Calculations on orthorhombic La2PtAuZn4 (Amm2) with DFT (r2SCAN) yield a formation energy of -0.66 eV per atom.
Calculations on cubic YPt4Ag (F-43m) with DFT-PBEsol yield a Drude plasma energy (mean over directions) of 4.932 eV, a resistivity times mean free path, ρλ (mean over directions) of 10.37 10⁻¹⁶ Ω m², a Poisson's ratio (Hill average) of 0.309, a longitudinal speed of sound in a polycrystal of 4.438 km/s, a transverse speed of sound in a polycrystal of 2.335 km/s and an elastic Debye temperature of 300.0 K.
With DFT (LDA), we obtain for hexagonal Sc2MoB6 (P6/mmm) a formation energy of -0.89 eV per atom.
With PET-MAD-S 1.6+D3(BJ) (machine-learned potential), we obtain for trigonal ordered In0.375Ga0.625Se0.625S0.375 (P3m1) (remark: without LO-TO splitting) a highest zone-center phonon of 322 cm⁻¹.
With DFT-PBEsol, we obtain for trigonal MgCd2S3 (P3m1) (+2.4% biaxial strain in the (0001) plane) an electron effective mass of 0.15 electron masses.
Calculations on rhombohedral Cs3SbTe3 (R3m) with DFT-PBEsol yield an elastic Debye temperature of 108.1 K.
Calculations on hexagonal Mo4InGeC2 (P-6m2) with DFT-PBEsol yield a volume of 13.7 Å³ per atom.
With DFT (LDA), we obtain for 4H-SiC (P63mc) (-2.4% biaxial strain in the (0001) plane) an energy relative to the unstrained cell of 23.86 meV/atom and a mean in-plane stress, positive in tension of -16.28 GPa.
With M08-SO, we obtain for rhombohedral LiMgH3 (R3c) (+0.75% shear strain between [11-20] and [1-100]) a calculated band gap of 7.69 eV.
Experiment gives B (R-3m) at ambient pressure a volume of 7.32 Å³/atom (diffraction). With DFT (r2SCAN), we obtain for α-B (at 7.5 GPa) a volume of 7.0 Å³ per atom.
With GW (G₀W₀@r²SCAN), we obtain for rhombohedral CaAl2As2 (R-3m) (on the lattice of CaIn2As2) a calculated smallest direct gap of 0.888 eV.
Calculations on trigonal Rh2In3 (P-3m1) (-1.6% uniaxial strain along [0001]) with DFT (r2SCAN) yield a density of states within about 0.2 eV of the Fermi level of 0.623 states/eV per atom, an energy relative to the unstrained cell of 3.095 meV/atom and a uniaxial stress, positive in tension of -3.394 GPa.